At the r2SCAN+U level, FeRh₂O₄ [I4₁/amd] shows a theoretical energy band gap of 1.11 eV.

According to DFT-r2SCAN, LiInSeS [P3m1] has a theoretical energy band gap of 2.00 eV.

At the G0W0 with spin-orbit coupling level, GeSi₂O₆ [C2] shows a theoretical energy band gap of 7.95 eV.

At the GW (G0W0@r2SCAN) level, K2BC3F [Pmm2] shows a theoretical energy band gap of 1.42 eV.

According to DFT-HSE06, Li₈Cu₈B₉C₃₀N₉I₁₆ [P2] has a theoretical energy band gap of 0.92 eV.

According to DFT-HSE06, TaOCl₂ (tantalum oxide dichloride) [C2/m] has a theoretical energy band gap of 1.81 eV.

At the DFT-HSE06 level, GaAl₃As₄ [P3m1] shows a theoretical energy band gap of 1.92 eV. Measurements on Ga0.25Al0.75As (alloy, F-43m) find a band gap of 2.0 eV (300 K, indirect, Schottky barrier photoresponse).

According to DFT-HSE06, MgCd₂P₂ [P3̄m1] has a theoretical energy band gap of 0.95 eV.

At the DFT-HSE06 level, lanthanum borogermanate stillwellite [P3₁] shows a theoretical energy band gap of 6.09 eV.

According to DFT-HSE06, BaCd2P2 [P-3m1] has a theoretical energy band gap of 1.49 eV. Experiment gives it a band gap of 1.46 eV (powder, photoluminescence).

According to DD-r2SCANH with spin-orbit coupling, ZnGa2GeP4 [I-42m] has a theoretical energy band gap of 2.06 eV.

At the DFT-r2SCAN level, SrO₃ [Aea2] shows a theoretical energy band gap of 2.88 eV.

At the DFT-r2SCAN level, NaInBiSb3 [Pnma] shows a theoretical energy band gap of 0.45 eV.

At the DFT-r2SCAN level, AuO2 [Pnnm] shows a theoretical energy band gap of 0.50 eV.

According to DFT-r2SCAN, LiGa2Al3O8 [P4332] has a theoretical energy band gap of 4.78 eV.

According to DFT-HSE06, Na3HSe [Pm-3m] has a theoretical energy band gap of 3.84 eV.